As measured, ErMg2 (P63/mmc) has an ordered moment of 7.6 μB (for Er, 3.7 K, neutron powder diffraction). When ErMg₂ [#141] is calculated with MS-PBEl, the mean density of states in a window of roughly ±0.4 eV centred on E_F is 1.970 states/eV per atom, the spin polarization near the Fermi level is -55.43 % and the largest on-site spin moment is 2.592 μ_B. We ran AM05 on Cu₂LaZn₂ [#69] and found that its mean density of states in a window of roughly ±0.4 eV centred on E_F is 0.645 states/eV per atom. We ran HSE06 on FeZr2 [I4/mcm] and found that its mean density of states in a window of roughly ±0.4 eV centred on E_F is 0.676 states/eV per atom. When Nb4Rh4Sn3Sb [P-43m] (on the lattice of Nb4Rh4Bi3Sb) is calculated with optB88-vdW, the mean density of states in a window of roughly ±0.4 eV centred on E_F is 1.020 states/eV per atom. When FeGaMnNi [#44] is calculated with r²SCAN, the mean density of states in a window of roughly ±0.4 eV centred on E_F is 0.649 states/eV per atom, the spin polarization near the Fermi level is 51.52 %, the maximum zone-centre vibrational frequency of the computational cell is 288.0 cm^-1 and the largest on-site spin moment is 3.185 μ_B. We ran r²SCAN on NiCu4 [I4/m] and found that its mean density of states in a window of roughly ±0.4 eV centred on E_F is 0.472 states/eV per atom. When Al₈NiTi₂ [#123] is calculated with optPBE-vdW, the mean density of states in a window of roughly ±0.4 eV centred on E_F is 0.495 states/eV per atom. When CuCN2 [Cmcm] is calculated with PBEsol+SOC, the mean density of states in a window of roughly ±0.4 eV centred on E_F is 0.543 states/eV per atom. We ran r²SCAN on TaNi2Ge3 [P4/mmm] and found that its mean density of states in a window of roughly ±0.4 eV centred on E_F is 0.504 states/eV per atom and its maximum zone-centre vibrational frequency of the computational cell is 231.3 cm^-1. When Ag₂Au₅Cd [#71] is calculated with LDA, the mean density of states in a window of roughly ±0.4 eV centred on E_F is 0.295 states/eV per atom. We ran LAK on rocksalt CZr [#225] and found that its mean density of states in a window of roughly ±0.4 eV centred on E_F is 0.129 states/eV per atom. When V2AlZn5 [C222] is calculated with AM05, the mean density of states in a window of roughly ±0.4 eV centred on E_F is 0.780 states/eV per atom, the spin polarization near the Fermi level is -2.83 % and the largest on-site spin moment is 1.666 μ_B. When InPd₃ [#166] is calculated with revTPSS, the mean density of states in a window of roughly ±0.4 eV centred on E_F is 0.788 states/eV per atom. We ran SOGGA11 on O₄PTi [#63] (remark: doubtful) and found that its mean density of states in a window of roughly ±0.4 eV centred on E_F is 0.446 states/eV per atom. We ran WC on AuCu [#51] and found that its mean density of states in a window of roughly ±0.4 eV centred on E_F is 0.322 states/eV per atom. When MgO4V2 (Fd-3m) is measured, the ordered moment is 0.47 μB (for V, the component along c, at a low temperature, by neutron diffraction, on a single crystal). When spinel MgO₄V₂ [#227] (+3% (001) biaxial strain) is calculated with r²SCAN+D3(BJ)-ATM (remark: not the ground state), the mean density of states in a window of roughly ±0.4 eV centred on E_F is 0.371 states/eV per atom, the spin polarization near the Fermi level is 99.48 %, the largest on-site spin moment is 1.640 μ_B, the E(ε) − E(0) is 0.815 meV/atom and the mean in-plane stress σ_∥ (positive = tensile) is 1.573 GPa. We ran GGA-PBEsol on Fe₂Nb₉Ru [#12] (+1% (001) biaxial strain) and found that its mean density of states in a window of roughly ±0.4 eV centred on E_F is 0.809 states/eV per atom, its E(ε) − E(0) is 2.845 meV/atom and its mean in-plane stress σ_∥ (positive = tensile) is 2.854 GPa. When Cu3Sn2Pb [R32] is calculated with LDA, the mean density of states in a window of roughly ±0.4 eV centred on E_F is 0.341 states/eV per atom. We ran rMS-RPBEl on PdPt3Sn4 [Pm] and found that its mean density of states in a window of roughly ±0.4 eV centred on E_F is 0.264 states/eV per atom and its ΔH_mix relative to PdSn (Pnma) and PtSn (Pnma) is -8.499 meV/atom. We ran WC on Ag₂Pt₃ [#12] and found that its mean density of states in a window of roughly ±0.4 eV centred on E_F is 0.806 states/eV per atom. When Bi₂La₂LuPSbY [#6] is calculated with r²SCAN, the mean density of states in a window of roughly ±0.4 eV centred on E_F is 0.149 states/eV per atom, the maximum zone-centre vibrational frequency of the computational cell is 225.2 cm^-1 and the ΔH_mix relative to La₂Y₂PSbBi₂ (P2/m) and La₂Lu₂PSbBi₂ (P2/m) is -1.249 meV/atom. We ran LDA on Al₃CuSm₆Zn₂ [#65] and found that its mean density of states in a window of roughly ±0.4 eV centred on E_F is 4.377 states/eV per atom, its spin polarization near the Fermi level is 85.71 % and its largest on-site spin moment is 5.627 μ_B. We ran AM05 on YSnSb2 [P4/mmm] and found that its mean density of states in a window of roughly ±0.4 eV centred on E_F is 0.508 states/eV per atom. When ordered BaMnNiSb₁.₅As₀.₅ [#5] is calculated with HSE06, the mean density of states in a window of roughly ±0.4 eV centred on E_F is 0.210 states/eV per atom, the spin polarization near the Fermi level is 81.87 % and the largest on-site spin moment is 4.285 μ_B.